Q: What does HSE06 give for Ba2Al3InO8 [P3] (on the lattice of Ba2Al3GaO8)?
A: The theoretical band gap is 4.7 eV.

Task: estimate the r2SCAN result for Ge2MnNiY [I-4m2, tetragonal] (remark: doubtful: it includes the strain energy of another functional's geometry).
Answer: formation energy -0.6 eV per atom

Q: What does PBEsol give for CeIn2 [Cmmm, orthorhombic] (remark: doubtful)?
A: The density of states within about 0.4 eV of the Fermi level is 2.771 states/eV per atom.

Task: estimate the PET-OMat-S (machine-learned potential) result for VAg4 [C2/m].
Answer: shear modulus (Hill average) 29.14 GPa, Young's modulus (Hill average) 78.43 GPa, highest zone-centre vibration of the computed cell 182.1 cm⁻¹, Poisson's ratio (Hill average) 0.346, longitudinal speed of sound in a polycrystal 3.660 km/s and transverse speed of sound in a polycrystal 1.777 km/s

Task: estimate the r2SCAN result for C14H18Br2At2N2 [P-1, triclinic].
Answer: formation energy -0.2 eV per atom

Q: What does r2SCAN give for ordered Cd0.6Zn0.4Te [Cm, monoclinic] (under biaxial strain of -1.6% in the (100) plane)?
A: The volume is 32 Å³ per atom.

Task: estimate the TASK result for PtN2 [Pa-3] (-0.8% biaxial strain in the (001) plane) (remark: doubtful).
Answer: hole mass (harmonic mean over directions) 0.249 m_e

Q: What does r2SCAN+rVV10 give for Ag2CoS4Sn [I-4, tetragonal] (+1% biaxial strain parallel to (001), zero out-of-plane strain)?
A: The largest spin moment on one atom is 2.371 μB.

Q: What does r2SCAN+D3(BJ) give for carbon bisulfide (CS2) [Cmce, orthorhombic] (under 0.5 GPa pressure)?
A: The lattice constant a is 6.033 Å, the lattice constant b is 5.282 Å, the density is 1.740 g/cm³, the mean distance to the nearest neighbour is 1.552 Å and the mean distance from the S site to its first shell of neighbours is 1.552 Å.
Measurements on CS2 (Cmce) find a = 6.344, b = 5.524, c = 8.997 Å (single crystal, 143 K, single-crystal X-ray diffraction, on the paper's own axes). Measurements on CS2 (Cmce) at ambient pressure find a density of 1.554 g/cm³.

Task: estimate the PBEsol result for Pr2Zr2O5S2 [I4/mmm] (+3% biaxial strain in the (001) plane).
Answer: largest spin moment on one atom 1.910 μB, energy relative to the unstrained cell 18.26 meV/atom and mean in-plane stress, positive in tension 5.781 GPa

Task: estimate the PBEsol result for MnRu3 [Pmmn, orthorhombic] (under biaxial strain of +2.4% in the (001) plane).
Answer: volume 13 Å³ per atom

Q: What does PBEsol give for Cr2Pt9Ti [P4/mmm, tetragonal]?
A: The density of states within about 0.4 eV of the Fermi level is 0.866 states/eV per atom, the spin polarisation near the Fermi level is 52.66 %, the shear modulus (Hill average) is 113.2 GPa, the Young's modulus (Hill average) is 296.9 GPa, the elastic constant C11 is 376.7 GPa and the elastic constant C12 is 207.7 GPa.

Task: estimate the r2SCAN result for Mn3N2Sc8Sn [Amm2, orthorhombic].
Answer: density of states within about 0.4 eV of the Fermi level 0.816 states/eV per atom, spin polarisation near the Fermi level -11.58 % and largest spin moment on one atom 4.216 μB

Q: What does r2SCAN give for Pd6SbTe2 [I4mm, tetragonal] (under biaxial strain of -0.5% in the (001) plane)?
A: The lattice constant a is 4.104 Å, the lattice constant c is 20.42 Å, the density is 9.806 g/cm³, the mean distance to the nearest neighbour is 2.700 Å, the shortest distance from Sb to its first shell of neighbours is 2.795 Å and the longest distance from Sb to its first shell of neighbours is 2.902 Å.

Q: What does HSE06+D3(BJ) give for 1T-ZrTe2 [P-3m1] (+2% uniaxial strain along [11-20])?
A: The theoretical band gap is 0.0 eV.

Q: What does r2SCAN+D3(BJ) give for AsGeSe [Pnna, orthorhombic] (uniaxial strain ε = +3% along [100])?
A: The energy relative to the unstrained cell is 3.555 meV/atom and the uniaxial stress, positive in tension is 1.500 GPa.

Task: estimate the rev-vdW-DF2 result for Ga5IrNb [P4/mmm, tetragonal].
Answer: density of states within about 0.2 eV of the Fermi level 0.490 states/eV per atom

Q: What does r2SCAN+rVV10 give for indium telluride chloride (InTeCl) [C2/m, monoclinic]?
A: The mean distance from the In site to its 6 nearest neighbours is 2.952 Å.

Task: estimate the SevenNet-0 (machine-learned potential) result for Cu3Mg [Pm-3m] (on the lattice of Cu3Ag).
Answer: shear modulus (Hill average) 29.28 GPa, Young's modulus (Hill average) 79.48 GPa, elastic constant C11 111.9 GPa, elastic constant C12 83.42 GPa, elastic constant C44 47.22 GPa and Poisson's ratio (Hill average) 0.357

Task: estimate the r2SCAN+rVV10 result for NaCuBi2O2S2 [P-4m2].
Answer: theoretical smallest direct gap 1.104 eV

Task: estimate the r2SCAN result for Y6Si2PTe3 [C2/m].
Answer: density of states within about 0.4 eV of the Fermi level 0.227 states/eV per atom

Q: What does HSE06 give for BeSe [P63/mmc] (at 6 GPa)?
A: The theoretical smallest direct gap is 3.394 eV and the hole mass (harmonic mean over directions) is 0.377 m_e.
In experiments on BeSe (zincblende, F-43m) at ambient pressure, the smallest direct gap is 5.5 eV (direct gap at zone centre).

Task: estimate the evGW0@r2SCAN result for K2LiRb3Sb2 [R-3m, rhombohedral].
Answer: theoretical smallest direct gap 1.853 eV

Task: estimate the HSE06 result for AsCu3Te4 [I-42m, tetragonal] (at the lattice parameters of Cu3SbTe4).
Answer: density of states within about 0.2 eV of the Fermi level 0.164 states/eV per atom